First-principles data

Formula & Space group & System & Theory & Remark & Calculated optical gap E_opt [eV] & measured \\
\hline
Cs2MgSn3Se8 & P212121 & on the r2SCAN+rVV10 structure & r2SCAN+rVV10 with independent particles and HSE06's gap, where absorption reaches 1 per μm & - & 2.25 & band gap = 1.92 eV (orthorhombic) \\
cubic BaF2 & Fm-3m & on the r2SCAN structure & r2SCAN with spin-orbit coupling, by independent particles and with the shift to HSE06's gap, where absorption reaches 1 per μm & by direct transitions alone, 0.08 eV above the indirect gap & 8.84 & band gap = 10.6 eV \\
B2 TlCl & - & geometry from r2SCAN plus rVV10 nonlocal correlation & r2SCAN with spin-orbit coupling, by independent particles and with the shift to HSE06's gap, where absorption reaches 1 per μm & by direct transitions alone, 0.44 eV above the indirect gap & 2.55 & band gap = 3.2 eV (cubic) \\
TlAsSe₂ & P2₁/c & geometry from r2SCAN plus rVV10 nonlocal correlation & G0W0 and the Wannier-Mott model, for the lowest exciton, which may be dark or indirect & with the binding by the Wannier–Mott model & 1.68 & - \\
cubic perovskite TaKO₃ & - & r2SCAN-optimized structure & G0W0 and the Bethe-Salpeter equation, for the lowest exciton, which may be dark or indirect & estimated for the indirect exciton, with the direct one at 4.36 eV & 3.65 & band gap = 3.55 eV (295 K, spectroscopic ellipsometry) \\
Ta₂Tl₄S₁₁ & P1̄ & geometry from r2SCAN plus rVV10 nonlocal correlation & r2SCAN+rVV10 with independent particles and HSE06's gap, where absorption reaches 1 per μm & by direct transitions alone, 0.07 eV above the indirect gap & 2.21 & - \\
Cs2Ba3(P2O7)2 & P212121 & on the r2SCAN structure & r2SCAN with independent particles and HSE06's gap, where absorption reaches 1 per μm & - & 7.49 & - \\
Nb₂Rb₃AsSe₁₁ & Cc & geometry from r2SCAN plus rVV10 nonlocal correlation & G0W0 and the Bethe-Salpeter equation, for the lowest exciton, which may be dark or indirect & estimated for the indirect exciton, with the direct one at 1.88 eV & 1.83 & - \\
wurtzite CdS & P63mc & on the r2SCAN+rVV10 structure & r2SCAN+rVV10 with independent particles and HSE06's gap, where absorption reaches 1 per μm & - & 2.26 & band gap = 2.42 eV (bulk) \\
PdSe & P4₂/mbc & r2SCAN-optimized structure & G0W0 and the Wannier-Mott model, for the lowest exciton, which may be dark or indirect & estimated for the indirect exciton, with the direct one at 0.79 eV, and with the binding by the Wannier–Mott model & 0.69 & PdSe (P42/m): band gap = 0.2 eV (thermal gap) \\
rocksalt LiI & - & geometry from r2SCAN plus rVV10 nonlocal correlation & r2SCAN+rVV10 with independent particles and HSE06's gap, where absorption reaches 1 per μm & by direct transitions alone, 0.11 eV above the indirect gap & 5.41 & band gap = 6.1 eV (NaCl structure) \\
chalcopyrite-type SnZnSb₂ & - & geometry from r2SCAN plus rVV10 nonlocal correlation & r2SCAN+rVV10 with independent particles and HSE06's gap, where absorption reaches 1 per μm & - & 0.66 & band gap = 0.4 eV (chalcopyrite) \\